Calculated properties

Calculations on AuCrS2 [R-3m] (-1% biaxial strain in the (10-10) plane) with mBEEF yield a theoretical band gap of 1.23 eV.
Calculations on Cu₄SeO [P4̄3m] with r²SCAN+D4 yield a volume of 17.0 Å³/atom.
With r²SCAN+SOC, we obtain for Y6In2GaP3 [C2/m] (+1% biaxial strain in the (010) plane) a volume of 26.0 Å³/atom.
Calculations on Ta₃Ru [Immm] with OFR2 yield a density of states within about 0.2 eV of the Fermi level of 0.532 states/eV per atom and a mean Fermi velocity of 5.042 10⁵ m/s.
With r2SCAN, we obtain for LaFeGe₃ [I4mm] (-1.5% biaxial strain in the (001) plane) a density of states within about 0.2 eV of the Fermi level of 0.464 states/eV per atom, an energy relative to the unstrained cell of 5.435 meV/atom and a mean in-plane stress, positive in tension of -3.190 GPa.
With PBEsol, we obtain for C15 ScNi₂ a volume of 13.2 Å³/atom. Experiment gives it a volume of 13.84 Å³/atom (diffraction).
Calculations on AgAl₄ [R3̄m] (-1% uniaxial strain along [11-20]) with HSE06 (remark: without LO-TO splitting) yield a highest zone-center phonon frequency of 329 cm-1.
Calculations on SrAl₂C₂ [P3̄m1] with LDA (remark: doubtful: it includes the strain energy of another functional's geometry) yield a formation energy of -0.15 eV/atom.
With HSE06, we obtain for Hf3Ni2IrCu3Al3 [Imm2] a volume of 14.7 Å³/atom.
With HSE06+D3(BJ), we obtain for Sb5AsP6 [P31m] a theoretical band gap of 0.00 eV.
With r2SCAN, we obtain for Sn3Si2Ge [Imm2] (-1% biaxial strain in the (001) plane) a volume of 27.2 Å³/atom.
With LAK, we obtain for Cu₂Ag₂Zn [I4/mmm] (on the lattice of Pd2Ag2Zn) a density of states within about 0.2 eV of the Fermi level of 0.290 states/eV per atom.
Calculations on LiZn₂GaSe₄ [I4̄2m] with PBEsol yield a volume of 22.5 Å³/atom.
Calculations on Nb₄MoC₂N₃ [P6̄m2] with HSE06 yield a theoretical band gap of 0.00 eV.
Calculations on MnOsAl [P4/nmm] (+2% uniaxial strain along [100]) with PBEsol yield a theoretical band gap of 0.00 eV.
Calculations on CaB₂SiO₆ [R3̄] with HSE06+BSE yield a binding energy of the lowest direct exciton of 1.412 eV, an energy of the lowest bright exciton of 6.929 eV and a refractive index at 589 nm with excitons of 1.808.
With rVV10, we obtain for h-BN [P63/mmc] (+4.5% shear strain between [11-20] and [1-100]) an energy relative to the unstrained cell of 19.40 meV/atom and a shear stress of 15.26 GPa.
Calculations on CaAgCu [P4/nmm] with r2SCAN yield a volume of 21.3 Å³/atom.
Calculations on AlGaSe₃ [Cc] with HISS yield a longitudinal speed of sound in a polycrystal of 3.664 km/s, a transverse speed of sound in a polycrystal of 2.146 km/s and an elastic Debye temperature of 233.8 K.
Calculations on CmPt2 [Fd-3m] with HSE06 yield a theoretical band gap of 0.00 eV.
Calculations on SbTe5 [P2/m] (+3% biaxial strain in the (001) plane) with HSE06 yield a lowest optical phonon at the zone centre (negative if imaginary) of -79.64 cm⁻¹.
With PBEsol, we obtain for K₂Te₅ [C2/m] a shear modulus (Hill average) of 8.52 GPa, a Young's modulus (Hill average) of 22.45 GPa, a Poisson's ratio (Hill average) of 0.318, a longitudinal speed of sound in a polycrystal of 2.600 km/s, a transverse speed of sound in a polycrystal of 1.343 km/s and an elastic Debye temperature of 135.6 K.
With PBEsol, we obtain for Ruddlesden-Popper Ba2ZrO4 [I4/mmm] (+2.25% shear strain between [110] and [001]) (remark: without LO-TO splitting) a highest zone-center phonon frequency of 532 cm-1.
With PET-OMat-S+D3(BJ) (machine-learned potential), we obtain for stannite-type Cu₂CdGeTe₄ (+1.6% uniaxial strain along [001]) (remark: without LO-TO splitting) a highest zone-center phonon frequency of 227 cm-1.